Crystal	Symmetry	System	Functional	Remark	Result	expt.
CGeTi₂ MAX phase	-	+1% uniaxial strain along [0001]	r2SCAN meta-GGA	-	average transverse strain -0.257 %	-
Ge₂Sb₂Te₅	No. 8	+2.4% uniaxial strain along [010], other dimensions held	HSEsol	-	theoretical E_gap 0.0 eV	unstrained Ge2Sb2Te5 (hexagonal): optical gap = 0.5 eV (indirect, r = 2, approximate, Tauc plot)
NbTiO₄ (niobium titanium oxide)	No. 123	+1.6% uniaxial strain along [001]	WC	-	density of states N(E) averaged over approximately E_F ± 0.2 eV 0.643 states/eV per atom; electron spin polarization in an energy window around E_F 91.55 %; largest atomic spin magnetic moment 0.427 Bohr magnetons	-
Al₂AsGaP₂	No. 44	+1.5% shear strain between [001] and [100]	DFT (PBE)	-	lowest Γ-point phonon frequency excluding acoustic modes (imaginary reported as negative) 100.2 cm⁻¹	-
HfTiZr2O8	I-42m	+0.75% biaxial strain in the (001) plane	PET-OMat-S (machine-learned potential)	-	volume per atom 11 A^3/atom	-
GdLaAg4Sn4	P4mm	+1% biaxial strain in the (110) plane	DFT (PBEsol)	-	unit-cell edge length a 4.465 Å; cell length c 11.88 Å; density ρ 8.431 g/cc; average nearest-neighbor distance 2.829 Å; minimum first-shell distance around Ag 2.611 Å; maximum distance from Ag to its first-shell neighbors 2.818 Å	-
HfMoN2	P-6m2	-	DFT (PBEsol)	-	volume per atom 12 A^3/atom	-
HfZr₃C₄ (hafnium zirconium carbide)	No. 221	-2% uniaxial strain along [111]	WC	-	density of states N(E) averaged over approximately E_F ± 0.2 eV 0.134 states/eV per atom	-
WMo₃Te₈ (tungsten molybdenum telluride)	No. 25	+0.5% uniaxial strain along [100]	HSE06@PBE	-	theoretical min. direct gap 1.254 eV	-
Ti	No. 229	-	DFT (PBE)	-	volume per atom 17 A^3/atom	volume = 17.68 Å³/atom (298 K, diffraction)
Fe-Co-Ni compound Fe₃Co₂Ni	No. 65	-	EAM (force field)	doubtful: it relaxed to a cell whose proportions differ from the given one's by over 8%	volume per atom 11 A^3/atom	-
InS (indium sulfide)	No. 140	-	PET-OMAD-S (machine-learned potential)	-	formation energy -0.4 eV/atom	InS (Pnnm): formation enthalpy = -33 kcal/mol, or -0.716 eV/atom (298 K)
CuCoNiF₆ (copper cobalt nickel fluoride)	No. 102	-	PBE+U	-	largest atomic spin magnetic moment 2.780 Bohr magnetons	-
C₂Li₃NaO₆	No. 12	-	DFT (PBE)	-	minimum first-shell distance around O 1.292 Å; maximum distance from O to its first-shell neighbors 1.314 Å	-
IrNiSi₂ (iridium nickel silicide)	No. 25	-	rSCAN	-	volume per atom 13 A^3/atom	-
BiSbSe2Te	R3m	-	GW (G0W0 from PBEsol)	doubtful: the gap is so narrow that the bands may be crossed or inverted	theoretical min. direct gap 0.072 eV	BiSbSe2Te (tetradymite solid solution, R-3m): band gap = 0.3 eV (77 K, scanning tunneling spectroscopy)